Computed values

NiSi (Pmmn) by DFT (PBEsol) => mean atomic volume 11 A^3/atom; vs measured: NiSi (Pnma): volume = 12.15 Å³/atom (diffraction)
FeBiO₄ (Cmmm) by PBEsol+DMFT => calculated band gap 0.4 eV
TaVW₂ (Imm2) by DFT (r2SCAN) => electronic density of states near the Fermi level (within about 0.2 eV) 0.789 states/eV per atom, ⟨vF⟩ 4.852 10⁵ m/s, isotropically averaged Drude plasma energy 6.415 eV, (ρλ)_avg over directions 7.302 10⁻¹⁶ Ω m²
full-Heusler TaRu₂Al by PET-OMAD-S (machine-learned potential) (remark: without LO-TO splitting) => top zone-centre optical mode 304 cm⁻¹
Ga₂Se₂S (Cm) by DFT (r2SCAN) => electron band mass 0.28 m0
CsPdO₆I (P312) by MN12-L (remark: doubtful) => electron band mass 2.02 m0
Au₄Ag₂ZnCd (I4/mmm), [110] axis strained uniaxially by +2% by DFT (r2SCAN) => mean atomic volume 17 A^3/atom
CaSnSe₂ (P4/mmm) by PET-MAD-S 1.6 (machine-learned potential) (remark: without LO-TO splitting) => top zone-centre optical mode 175 cm⁻¹
Sr₃Ga₃Ge₂SbO₁₄ (P321) by hybrid DFT (HSE06) (remark: without LO-TO splitting) => top zone-centre optical mode 846 cm⁻¹
hexagonal Ni₃Sn by AM05 => ΔHf -0.3 eV per atom; vs measured: formation enthalpy = -99.6 kJ/mol (LT, 298 K, nominal composition Ni0.74Sn0.26, tin solution calorimetry)
Zn₄SSeTe₂ (Cm), [010] axis strained uniaxially by +3% by PET-OMat-S (machine-learned potential) => mean atomic volume 26 A^3/atom
SrHOI (P6₃mc), ε_biax = -3% in the (0001) plane by r2SCAN+D4 => static εr 7
theta-MnN (I4/mmm), +1.5% uniaxial strain along [110] by DFT (r2SCAN) => lattice parameter a 2.990 Å, unit-cell parameter c 4.135 Å, density 6.196 g cm⁻³, mean NN distance 2.068 Å, shortest center-to-vertex distance in the N coordination polyhedron 2.068 Å, distance from N to its farthest first-shell neighbor 2.136 Å; vs measured: unstrained MnN (I4/mmm): a = 2.994, c = 4.175 Å (synchrotron powder X-ray diffraction)
HgGa₄As₄Se (R3m) by hybrid DFT (HSE06) => lattice parameter a 4.057 Å, unit-cell parameter c 50.57 Å, density 5.930 g cm⁻³, mean NN distance 2.467 Å
Ba4CaS5 (R-3m) by DFT (r2SCAN) => hole eff. mass (directional harmonic avg.) 0.762 m0
Ba2B2S5 (P1) by DFT (PBEsol) => electron band mass 1.65 m0
Ti3SiN2 (P63/mmc) by DFT (PBEsol) => electron-phonon resistivity at 300 K 45 uOhm cm
Zr₂CoGe (P2₁/m) by hybrid DFT (HSE06) => calculated band gap 0.0 eV
KO (P6₃/mmc) by DFT (PBEsol) => ΔHf -1.1 eV per atom; vs measured: K2O2 (Cmce): formation enthalpy = -495.8 kJ/mol (298 K)
In₃GaP₃Sb (R3m) by PBE0 => mean atomic volume 26 A^3/atom
TiSi₃C₄ (P3m1) by TM => mean atomic volume 11 A^3/atom
Ta₆C₅ (C2/m), under biaxial strain of +2% in the (001) plane, other dimensions fixed by r2SCAN+SOC => electronic density of states near the Fermi level (within about 0.4 eV) 0.326 states/eV per atom, E_strain 18.76 meV per atom, mean biaxial stress (tension positive) 12.01 GPa
Cu2SnGeO6 (Pmm2) by HSE06+D3(BJ) (remark: not the ground state) => ΔHf -1.2 eV per atom
Ti₂PdAu₃ (P4mm) by DFT (r2SCAN) => calculated band gap 0.0 eV
TiNiSi4 (R-3m) by WC => electronic density of states near the Fermi level (within about 0.2 eV) 0.357 states/eV per atom
YVB₄ (P6/mmm) by hybrid DFT (HSE06) => electronic density of states near the Fermi level (within about 0.2 eV) 0.173 states/eV per atom
FeNiF₆ (R-3) by hybrid DFT (HSE06) => net spin moment 0.2 μ_B/atom
orthorhombic PdSi, under uniaxial strain of -3.6% in the [001] direction, other dimensions fixed by LAK => electronic density of states near the Fermi level (within about 0.2 eV) 0.260 states/eV per atom
InAl₂NP₂ (I-4m2) by PBEsol on HSE06 bands with spin–orbit coupling => 300 K electron mobility averaged over x, y and z 1685 cm²/(V s), μe,ab (300 K) 1403 cm²/(V s), 300 K electron mobility along the crystallographic c-axis 2249 cm²/(V s), μn (∥ stress, 300 K) 2249 cm²/(V s), mean electron mobility transverse to the applied stress at 300 K 1403 cm²/(V s), direction-averaged hole drift mobility at 300 K 116.4 cm²/(V s)
CaLa₂PtAl₃Ge₂ (Amm2) by DFT (r2SCAN) => electronic density of states near the Fermi level (within about 0.2 eV) 0.424 states/eV per atom
Lu2Pt2Al (C2/m) by MACE-MPA-0 (machine-learned potential) => mean atomic volume 20 A^3/atom
TaTi₂W₃C₃ (P3m1) by DFT (PBEsol) => electron-phonon resistivity at 300 K 34 uOhm cm